Calculated properties

Calculations on Ni2PdF8 (space group C2/m) with r²SCAN+U yield a volume per atom of 12 A^3/atom.
Calculations on C₁₇H₁₁N₅O₂ (space group #2) with DFT-HSE06 yield a theoretical electronic band gap of 2.2 eV.
With DFT-HSE06, we obtain for Br₈Cu₃Tl₂ (space group #12) a theoretical electronic band gap of 0.7 eV.
Calculations on YAg4Ga2 (space group Cmmm) with DFT-r2SCAN (remark: metallic, and in good metals electrons carry most of the heat) yield a Pugh's ductility index (B/G) of 4.15, a longitudinal sound velocity of 3.84 km s⁻¹, a sound velocity vT (shear mode) of 1.64 km s⁻¹, a Debye sound velocity vD of 1.85 km s⁻¹, a Debye temperature of 207 K and a lower limit of lattice thermal conductivity of 0.56 W/(m·K).
With DFT-r2SCAN, we obtain for Ca₂Pt₄Sn₃Zn (space group #115) an unscreened plasma frequency of 4.59 eV, an RMS Fermi velocity of 5.75 ×10⁵ m/s, an interconnect figure of merit ρλ of 14.2 ×10⁻¹⁶ Ω m², a lowest free-carrier plasma energy of 3.15 eV, a maximum Drude plasma frequency of 5.16 eV and a resistivity scaling figure of merit ρλ for the best axis of 11.1 ×10⁻¹⁶ Ω m².
Calculations on orthorhombic GaLaO₃ with DFT-r2SCAN yield a band gap Eg neglecting spin-orbit coupling (r2SCAN) of 4.39 eV. In the lab, it shows a band gap of 4.4 eV.
With DFT-r2SCAN, we obtain for Ga₁₆Pd₃Sc₄ (space group #123) a ΔHf of -0.5 eV per atom.
With r²SCAN+U, we obtain for GeMoO₆Ti (space group #163) a shear elastic modulus of 82.9 GPa, an elastic modulus of 223 GPa, a Poisson ratio of 0.34, a ρ of 5.56 g cm⁻³, a K of 234 GPa and a universal anisotropy of 0.31.
Calculations on ZrTe2S (space group P21/m) with r²SCAN+rVV10 yield an elastic tensor component C44 of 18.6 GPa, an elastic tensor component C55 of 8.3 GPa, an elastic tensor component C66 of 10.6 GPa, an elastic tensor component C15 of 1.6 GPa, an elastic tensor component C25 of -3.8 GPa and an elastic tensor component C35 of 0.9 GPa.
Calculations on Mn₂NbTi₆ (space group #12) with DFT-r2SCAN yield a ρλ product along the least favorable axis of 26.2 ×10⁻¹⁶ Ω m².
Calculations on As₂Na₃Ra (space group #71) with r²SCAN+rVV10 yield a m*_DOS (electrons) of 0.59 m₀, a CB effective density of states at room temperature of 1.1e+19 per cm³, an energy distance from the lowest conduction band to the next of 0.62 eV, a mh* of 0.95 m₀, a hole DOS effective mass of 2.3 m₀ and a Nv at room temperature of 8.5e+19 per cm³.
With r²SCAN+rVV10, we obtain for Sn-119 Moessbauer spectrometry of BiInSn₂ (space group #59) an average isomer shift relative to CaSnO₃ or SnO₂ of 2.56 mm/s.
Calculations on CuKSeTe₂Zr (space group #63) with r²SCAN+rVV10 yield a density of states at the Fermi level with spin-orbit coupling of 0.03 per eV per atom.
With DFT-HSE06, we obtain for RbVBr3 (space group P63/mmc) a largest unsigned sphere-projected magnetic moment among vanadium sites of 2.54 μ_B. In experiments on it, the ordered moment is 1.53 μB (for V, neutron diffraction).
Calculations on VZn2In (space group P4/mmm) with DFT-r2SCAN yield a ΔHf of 0.0 eV per atom.
With r²SCAN+rVV10, we obtain for H₈N₂S₅ (space group #14) a Bader partial charge averaged over N sites of -1.18 e, a Bader partial charge averaged over H sites of 0.48 e and a Bader partial charge averaged over S sites of -0.29 e.
Calculations on wurtsalt N₂ZnZr (space group #156) with DFT-r2SCAN yield a splitting of the top two valence bands of 0.00 eV.
Calculations on CsS₅TaV (space group #2) with r²SCAN+rVV10 yield a net magnetization of 0.0 μB/atom.
Calculations on K3NpCl6 (space group P21/c) with r²SCAN+U yield an absolute local spin moment on Np including SOC of 3.58 μ_B and a total spin magnetization with SOC of 3.88 μB per formula unit.
Calculations on Mo₅V (space group #65) with DFT-r2SCAN yield a theoretical electronic band gap of 0.0 eV.
With DFT-r2SCAN, we obtain for LiNa₃O₇P₂ (space group #20) a splitting of the top two valence bands of 0.00 eV.
Calculations on ErKO₂ (space group #166) with DFT-r2SCAN yield a m*_DOS (electrons) of 1.5 m₀, a CB effective density of states at room temperature of 4.5e+19 per cm³, an energy distance from the lowest conduction band to the next of 2.62 eV, a mh* of 1.9 m₀, a hole DOS effective mass of 4.0 m₀ and a Nv at room temperature of 2e+20 per cm³.
Calculations on Gd2CoAl4Ge2 (space group I4/mmm) with DFT-r2SCAN yield a volume per atom of 19 A^3/atom.
With DFT-r2SCAN, we obtain for Ba2IrGa7 (space group P-4m2) a ΔHf of -0.5 eV per atom.
Calculations on AsPd₆Zn (space group #123) with DFT-r2SCAN yield a volume per atom of 15 A^3/atom.
Calculations on Ag₂Mg₃Sc₃ (space group #47) with DFT-r2SCAN yield a volume per atom of 21 A^3/atom.
With DFT-r2SCAN, we obtain for HfPd₂Zn (space group #139) an average atomic basin volume of hafnium from Bader analysis of 13.0 Å3, an average atomic basin volume of palladium from Bader analysis of 18.4 Å3 and an average atomic basin volume of zinc from Bader analysis of 13.3 Å3.
With DFT-r2SCAN, we obtain for BInNb₂ (space group #194) a ρλ product along the least favorable axis of 29.0 ×10⁻¹⁶ Ω m².
With r²SCAN+U, we obtain for BiCrF5 (space group C2/c) an average spin moment per Cr atom including induced moments of 4 μ_B.
With r²SCAN+rVV10, we obtain for MnPb₄S₅ (space group #79) a volume per atom of 25 A^3/atom.
With r²SCAN+rVV10, we obtain for Cs₃GaS₈U₃ (space group #166) a volume per atom of 31 A^3/atom.
With DFT-r2SCAN, we obtain for CoSc₂Zr (space group #44) a PDOS(EF) of scandium 3d orbitals per eV per atom of Sc of 0.66, a PDOS(EF) of zirconium 4d orbitals per eV per atom of Zr of 0.83 and a PDOS(EF) of cobalt 3d orbitals per eV per atom of Co of 0.28.